[r2SCAN] BeO (space group F-43m), +1% biaxial strain in the (110) plane: atomic volume = 7 A^3/atom; vs experiment: unstrained BeO (P63mc): volume 6.90 Å³/atom (diffraction)